First-principles data

[PET-OMat-S (machine-learned potential)] orthorhombic Al4AsP3 (Amm2, #38): volume = 21.5 Å³ per atom
[PET-OMat-S (machine-learned potential)] HfOs2 Laves phase: volume = 16.8 Å³ per atom
[SevenNet-l3i5 (machine-learned potential)] orthorhombic B4Fe: volume = 7.1 Å³ per atom [expt.: volume 7.28 Å³/atom (diffraction)]
[SevenNet-l3i5 (machine-learned potential)] rhombohedral CaO3Ta (R-3m, #166): volume = 13.0 Å³ per atom
[LDA+U] monoclinic Cu3In2O6Sc (C2/m, #12): volume = 13.0 Å³ per atom
[SevenNet-l3i5 (machine-learned potential)] cubic SbTa3 (Pm-3n, #223): volume = 18.6 Å³ per atom [expt.: volume 18.24 Å³/atom (diffraction)]
[DFT-PBEsol] MgIn2Sb (Cm): volume = 25.4 Å³ per atom
[r2SCAN+D3(BJ)] 4H-NbSe2 (P-6m2, #187): volume = 21.8 Å³ per atom [expt.: volume 22.24 Å³/atom (diffraction)]
[DFT-PBE] vacancy-ordered double perovskite Cs2PbCl6 (Fm-3m): volume = 35.4 Å³ per atom [expt.: volume 31.57 Å³/atom (diffraction)]
[SevenNet-l3i5 (machine-learned potential)] orthorhombic Ag2GeS3 (Cmc21, #36): volume = 23.1 Å³ per atom [expt.: volume 22.06 Å³/atom (diffraction)]
[DFT-PBE] dhcp K: volume = 72.1 Å³ per atom [expt.: K (Im-3m): volume 72.23 Å³/atom (78 K, diffraction)]
[DFT-PBEsol] trigonal AuCuSn2 (P-3m1, #164): volume = 20.3 Å³ per atom
[DFT-PBE] orthorhombic B4TaV (Immm, #71): volume = 8.6 Å³ per atom
[DFT-PBEsol] Al6As3SbP2 (Cm): volume = 23.0 Å³ per atom
[CHGNet 0.3.0+D3(BJ) (machine-learned potential)] tetragonal BiO4Ta (I41/amd, #141): volume = 15.8 Å³ per atom [expt.: BiO4Ta (Pnna): volume 13.72 Å³/atom (diffraction)]
[DFT-PBEsol] tetragonal AlGaIn2P4 (P-42m, #111): volume = 22.7 Å³ per atom
[SevenNet-l3i5 (machine-learned potential)] monoclinic Cu6Ni (C2/m, #12): volume = 11.6 Å³ per atom
[DFT-PBE] orthorhombic BiNi6SbSn2 (Pmm2, #25): volume = 16.3 Å³ per atom
[DFT-r2SCAN] CuPt-ordered GaAlAs2 (R3m): volume = 22.8 Å³ per atom
[PET-OMat-S (machine-learned potential)] orthorhombic N3Ti2Zr (Immm, #71): volume = 10.5 Å³ per atom
[MACE-MPA-0 (machine-learned potential)] rock-salt LuBi (Fm-3m): volume = 29.9 Å³ per atom
[PET-OMat-S+D3(BJ) (machine-learned potential)] InGa3Sb4 (P-43m): volume = 30.3 Å³ per atom
[DFT-r2SCAN] monoclinic C5NTa2W4 (Cm, #8): volume = 10.7 Å³ per atom
[PET-MAD-S 1.6+D3(BJ) (machine-learned potential)] Bi3SbSe2STe3 (Cm): volume = 30.9 Å³ per atom